Simulation summary

With PBE+D3(BJ), we obtain for the tantalum tin selenide TaSnSe4 (space group #12) an atomic volume of 23 Å3/atom.

Calculations on Fe5Pt3Ni4 intermetallic (space group #6) with DFT-PBEsol yield an atomic volume of 12 Å3/atom.

In the lab, HfN (Fm-3m) shows a volume of 11.53 Å³/atom (diffraction). With PET-MAD-S 1.6 (machine-learned potential), we obtain for the hafnium nitride HfN (space group #71) an atomic volume of 12 Å3/atom.

Calculations on the beryllium zinc fluoride BeZn2F6 (space group #21) with DFT-PBEsol yield an atomic volume of 19 Å3/atom.

With MACE-MPA-0 (machine-learned potential), we obtain for YRuBi intermetallic (space group #216) an atomic volume of 25 Å3/atom.

When NiGe (Pnma) is measured, the volume is 13.40 Å³/atom (diffraction). With PET-MAD-S 1.6 (machine-learned potential), we obtain for MnP-type NiGe an atomic volume of 13 Å3/atom.

With DFT-PBE, we obtain for MnNiSeTe (space group P3m1) (remark: doubtful) an atomic volume of 19 Å3/atom.

Calculations on B4C (space group #8) with MACE-MPA-0 (machine-learned potential) yield an atomic volume of 7 Å3/atom.

Calculations on Ag4Br3Cl (space group Pm-3m) with PET-OMAD-S (machine-learned potential) yield an atomic volume of 22 Å3/atom.

Calculations on the gallium aluminum indium nitride Ga6AlInN8 (space group #6) with GFN1-xTB (tight binding) yield an atomic volume of 13 Å3/atom.

Calculations on the tantalum niobium carbide TaNb2C3 (space group #164) with PET-OMAD-S (machine-learned potential) yield an atomic volume of 11 Å3/atom.

Calculations on HfZrS2Se2 (space group #5) with DFT-PBEsol yield an atomic volume of 30 Å3/atom.

With DFT-PBE, we obtain for V2CN (space group #123) an atomic volume of 9 Å3/atom.

Calculations on the scandium indium oxide ScIn3O6 (space group #155) with MACE-MPA-0 (machine-learned potential) yield an atomic volume of 13 Å3/atom.

With MACE-MPA-0 (machine-learned potential), we obtain for the platinum nickel silicide PtNiSi2 (space group #31) an atomic volume of 14 Å3/atom.

With PBE+D3(BJ), we obtain for TiSnS2Se2 (space group P2/m) an atomic volume of 22 Å3/atom.